DFT results

Cu2InGaO4 in P-3m1 | LDA+U | electron effective mass 0.38 m_e
Ge2 Ni3 Pt1 Si2 in Pm, +3.6% (100) biaxial strain, out-of-plane dimension fixed | DFT (PBEsol) | average nearest-neighbour interatomic distance 2.357 Å | shortest Ge nearest-neighbour distance 2.426 Å | largest Ge–ligand distance in the first coordination shell 2.888 Å
Ag1 Sn1 in P63/mmc | DFT (PBEsol) | DOS near EF (about ±0.2 eV) 0.364 states/eV per atom
SC16 gallium monoarsenide | GFN1-xTB (tight binding) (remark: without LO-TO splitting) | top zone-centre optical mode 229 cm⁻¹ [experiment: GaAs (F-43m): highest zone-centre phonon 269.1 cm⁻¹ (polycrystal, 295 K, micro-Raman)]
Al1 Hf1 N3 Ti3 in P-6m2 | PET-OMat-S (machine-learned potential) | bulk modulus K 185 GPa
Au2 Cu1 In1 in P4/mmm, (001)-plane biaxial strain: +2% | DFT (PBEsol) | DOS near EF (about ±0.2 eV) 0.297 states/eV per atom | mean Fermi velocity ⟨vF⟩ 11.33 10⁵ m/s
VHfS2Se2, sheet, +1% biaxial strain in its plane | DFT (PBE) (remark: doubtful) | largest V–ligand distance in the first coordination shell 2.573 Å
Ge3 S3 Sb2 Te3 in Cm, +1.5% (100) biaxial strain, out-of-plane dimension fixed | DFT (r2SCAN) | average nearest-neighbour interatomic distance 2.552 Å | shortest Te nearest-neighbour distance 2.722 Å | largest Te–ligand distance in the first coordination shell 3.419 Å